Comparing methods with experiment: longitudinal speed of sound

chalcopyrite CuInSe2: calculated: r²SCAN 4.037 km/s; PBEsol 4.009 km/s; optB88-vdW 3.86 km/s; PBE 3.87 km/s; LDA 4.131 km/s; optB86b-vdW 3.89 km/s; PET-OMat-S (machine-learned potential) 3.836 km/s; rev-vdW-DF2 3.87 km/s | experiment: 3.77 km/s (diamond-like, literature experiment)
omega-phase Zr: calculated: r²SCAN 4.99 km/s; EAM (force field) 4.585 km/s; CHGNet 0.3.0 (machine-learned potential) 4.093 km/s; PET-OMat-S (machine-learned potential) 4.838 km/s; PW91 4.922 km/s; PBEsol 4.883 km/s; PBE 4.868 km/s; LDA 4.863 km/s | experiment: 4.996 km/s (polycrystal, ultrasonic interferometry at about 7-11 GPa)
body-centered cubic Li: calculated: r²SCAN 5.9 km/s | experiment: 6030 m/s, or 6.03 km/s
C15 ZrMo2 (Fd-3m): calculated: EAM (force field) 6.329 km/s; PET-OMAD-S (machine-learned potential) 5.099 km/s; r²SCAN 5.68 km/s; PBEsol 5.671 km/s; PET-OMat-S (machine-learned potential) 5.489 km/s; MACE-MPA-0 (machine-learned potential) 5.403 km/s | experiment: 5733 m/s, or 5.733 km/s (C15 Laves, polycrystal, 0.7% porosity, sample contains 5% Mo, pulse-echo ultrasound); 5.73 km/s (on a polycrystal)
rhombohedral Sb (R-3m): calculated: PBEsol 3.513 km/s; r²SCAN 3.23 km/s; rVV10 3.26 km/s; vdW-DF2 2.58 km/s; PBE 3.22 km/s; rev-vdW-DF2 3.37 km/s; LDA 3.65 km/s; PET-OMat-S (machine-learned potential) 3.205 km/s | experiment: 3140 m/s, or 3.14 km/s (rhombohedral, 293 K); 3.4 km/s (solid, probably near melting point); 3420 m/s, or 3.42 km/s
Cr2O3 (R-3c): calculated: r2SCAN+U 8.7 km/s | experiment: 8.8 km/s (α-corundum structure, polycrystal); 8.72 km/s (α-Al2O3 type (trigonal), single crystal, 293 K, Hill average, ultrasonic pulse)
zinc-blende ZnTe: calculated: LDA 3.915 km/s; r2SCAN+rVV10 3.88 km/s; vdW-DF2 3.47 km/s; PBEsol 3.814 km/s; revPBE+D3 3.73 km/s; PBE 3.683 km/s; bond-order (force field) 3.841 km/s; BLYP 3.54 km/s | experiment: 3.8 km/s (298 K)
LTO La2CuO4: calculated: r²SCAN 5.6 km/s | experiment: 5.05 km/s (orthorhombic, single crystal, average derived from single-crystal elastic constants, resonant ultrasound)
cubic SrF2 (Fm-3m): calculated: LDA 5.44 km/s; PBEsol 5.244 km/s; r²SCAN 5.32 km/s; rVV10 5.27 km/s; revPBE 4.89 km/s; r2SCAN+D4 5.34 km/s; r2SCAN+D3 5.35 km/s; PBE 5.08 km/s | experiment: 5.208 km/s (300 K, Hill average of single-crystal elastic constants); 5.435 km/s (fluorite); 5.249 km/s (fluorite, 298 K, Hill average of single-crystal constants, ultrasonic pulse)
brucite (Mg(OH)2): calculated: r2SCAN+rVV10 7.02 km/s | experiment: 6.054 km/s (Brillouin elastic constants); 6.33 km/s (Brillouin elastic constants)
Fe (Im-3m): calculated: LDA 6.799 km/s; PBE 5.741 km/s; PBEsol 6.388 km/s | experiment: 5.85 km/s (plate (bulk) velocity)
olivine MgFeSiO4: calculated: r2SCAN+U 7.52 km/s | experiment: 7.45 km/s (olivine structure, polycrystal, bulk density 3.732 g/cm3); 7.66 km/s (olivine structure, polycrystal, bulk density 3.82 g/cm3)